DFT results

Crystal, Space group, System, Theory, Remark, Result, experiment
SrTe, P63/mmc, "+2.4% uniaxial strain along [11-20], other dimensions held", HSE06, -, calculated lowest direct bandgap 2.954 eV, unstrained SrTe (Fm-3m): smallest direct gap = 3.6 eV (optical spectroscopy)
ZrTiCl5F, #107, -, SOGGA, not the ground state, N(E) within ~0.4 eV of EF 0.467 states/eV per atom; electron spin polarization in an energy window around EF 69.06 %; maximum local spin moment 1.332 Bohr magnetons, -
ScSbTe, #129, -, rSCAN, -, N(E) within ~0.2 eV of EF 0.474 states/eV per atom, -
CaMnF6, R-3m, on the lattice of SrMnF6, vdW-DF-C09, -, maximum local spin moment 2.648 Bohr magnetons, -
TaTiW, #74, -, GGA-PBEsol, -, K0 211 GPa, -
4H-SiC, -, under uniaxial strain of +0.8% in the [11-20] direction, GFN1-xTB (tight binding), -, calculated lowest direct bandgap 3.112 eV, "unstrained SiC (3C, F-43m): smallest direct gap = 6.0 eV (298 K)"
Rh5Pb, #10, -, r²SCAN, -, density 13.22 g/cm3; mean NN distance 2.691 Å; mean separation ⟨d⟩ between lead and its 12 closest neighbors 2.814 Å, -
A15 Fe, -, -, MS-B86bl, -, magnetization M 2.57 μB/atom, "Fe (bcc, Im-3m): saturation moment per atom = 2.2 μB"
In2Al2SbAs3, #115, -, PET-OMat-S (machine-learned potential), -, lowest Γ-point phonon frequency excluding acoustic modes (imaginary reported as negative) 37.82 cm^-1, -
K2BeGeTe4, #82, biaxially strained by +1% in the (001) plane, LDA, -, "E_strain 0.961 meV atom⁻¹; average in-plane normal stress (+ tensile, − compressive) 0.519 GPa", -
CaAu2Si2, #139, -, r²SCAN, -, phonon-induced electrical resistivity parallel to the basal plane at room temperature 15.22 micro-ohm cm; c-axis resistivity due to electron-phonon scattering at room temperature 9.713 micro-ohm cm; electron-phonon coupling parameter 0.348; electronic MFP λe (T = 300 K) 12.05 nm, -
ZrFe3Co2, #44, -, r2SCAN+rVV10, -, cell volume per atom 13.1 Å^3/atom, -
CaCu2Ge2, I4/mmm, -, r²SCAN, -, "bulk resistivity × MFP, c direction 9.681 10⁻¹⁶ Ω m²", -
ZrTaNb2N4, #156, -, rVV10, -, calculated band gap 0.00 eV, -
Ba3SnS4O, #160, -, MACE-MPA-0 (machine-learned potential), -, elastic stiffness c44 13.76 GPa; Poisson's ratio (Voigt–Reuss–Hill average) 0.373; vL (polycrystal) 3.737 km s⁻¹; polycrystalline shear wave velocity 1.681 km s⁻¹; Debye temperature ΘD from the average sound velocity 179.8 K, -
SnP3, #25, -, HSEsol, -, cell volume per atom 18.5 Å^3/atom, SnP3 (R-3m): volume = 20.65 Å³/atom (diffraction)
orthorhombic PtSi, -, biaxially strained by +3% in the (100) plane, GGA-PBEsol, -, "N(E) within ~0.2 eV of EF 0.266 states/eV per atom; E_strain 25.18 meV atom⁻¹; average in-plane normal stress (+ tensile, − compressive) 8.618 GPa", -
InGa2B2As5, #160, -, PET-MAD-S 1.6 (machine-learned potential), -, elastic stiffness c44 48.01 GPa; Poisson's ratio (Voigt–Reuss–Hill average) 0.234; Vickers hardness (empirical model) 7.492 GPa; vL (polycrystal) 5.136 km s⁻¹; polycrystalline shear wave velocity 3.027 km s⁻¹; Debye temperature ΘD from the average sound velocity 368.2 K, -
CdScAu2Si2, #187, -, PET-OMAD-S (machine-learned potential), -, VRH shear modulus G 44.50 GPa; modulus of elasticity (Hill average) 117.2 GPa; elastic stiffness c11 193.8 GPa; elastic stiffness c12 91.53 GPa; elastic stiffness c13 69.22 GPa; elastic stiffness c33 137.7 GPa, -
AlPt2In, #25, -, HISS, -, N(E) within ~0.2 eV of EF 0.254 states/eV per atom; mean magnitude of the group velocity on the Fermi surface 9.816 10⁵ m/s, -
InGa4P5, #160, -, r²SCAN, without LO-TO splitting, highest optical phonon frequency at Γ 389 cm^-1, -
In2ZrBr6, #164, -, r2SCAN+rVV10, -, enthalpy of formation -1.44 eV atom⁻¹, -
Zr2TiNi, #99, -, GGA-PBEsol, -, K0 124 GPa, -
CaScZn4, #47, biaxially strained by +2% in the (001) plane, LDA, -, "N(E) within ~0.2 eV of EF 0.604 states/eV per atom; E_strain 5.793 meV atom⁻¹; average in-plane normal stress (+ tensile, − compressive) 2.646 GPa", -
CuGaZn, #129, -, r2SCAN+SOC, -, N(E) within ~0.2 eV of EF 0.306 states/eV per atom, -
In4Se3S, #6, -, HSE06+D3(BJ), -, enthalpy of formation -0.62 eV atom⁻¹, -
tetragonal SrC2, I4/mmm, "+2.4% biaxial strain in the (110) plane, other dimensions held", HSE06, -, mean NN distance 1.787 Å; shortest C–neighbor distance in the first coordination shell 1.255 Å; longest C–neighbour distance in the first coordination sphere 1.255 Å, -
CaNiAlSi2, I-4m2, -, mBEEF, -, N(E) within ~0.2 eV of EF 0.240 states/eV per atom, -
InGaN2, #156, under uniaxial strain of -1% in the [0001] direction, HSE06, -, "calculated lowest direct bandgap 1.532 eV; E_strain 1.181 meV atom⁻¹; σ (uniaxial, tension positive) -2.752 GPa", "In0.5Ga0.5N (alloy, wurtzite, P63mc): band gap = 1.75 eV (film, 295 K, optical absorption)"
SrCaCd2, #38, -, PET-OMat-S (machine-learned potential), -, cell volume per atom 33.2 Å^3/atom, -
Ge3Te4, #166, -, r2SCAN+rVV10, doubtful, N(E) within ~0.2 eV of EF 0.493 states/eV per atom, -
SrO, #194, -, PET-OMAD-S (machine-learned potential), without LO-TO splitting, highest optical phonon frequency at Γ 463 cm^-1, SrO (Fm-3m): highest zone-centre phonon = 227 cm⁻¹ (infrared dielectric response)